At the HISS level, K2I2BrCl [P1] shows a maximum phonon frequency at Γ (simulation cell) of 207.9 cm⁻¹.

When ZnO (P63mc) is measured, the highest zone-centre phonon is 552 cm⁻¹ (the silent B1 mode, at 10 K, by inelastic neutron scattering, on a single crystal). According to rigid-ion Morse (force field), wurtzite ZnO [P6_3mc] (-2.4% biaxial strain in the (10-10) plane) (remark: without LO-TO splitting) has a highest phonon wavenumber at q = 0 (without LO–TO splitting) of 670 cm⁻¹.